Simulation summary

Task: estimate the r2SCAN+rVV10 result for L12 ZrRh3 in No. 221.
Answer: volume 15.0 Å³/atom
When ZrRh3 (Pm-3m) is measured, the volume is 14.68 Å³/atom (diffraction).